Crystal	Method	Remark	Energy of formation [eV/atom]	measured
O3-lithium cobalt oxide	LAK	doubtful: it includes the strain energy of another functional's geometry	-1.85	formation enthalpy -678.1 kJ/mol (powder, 298 K, high-temperature oxide melt drop solution calorimetry)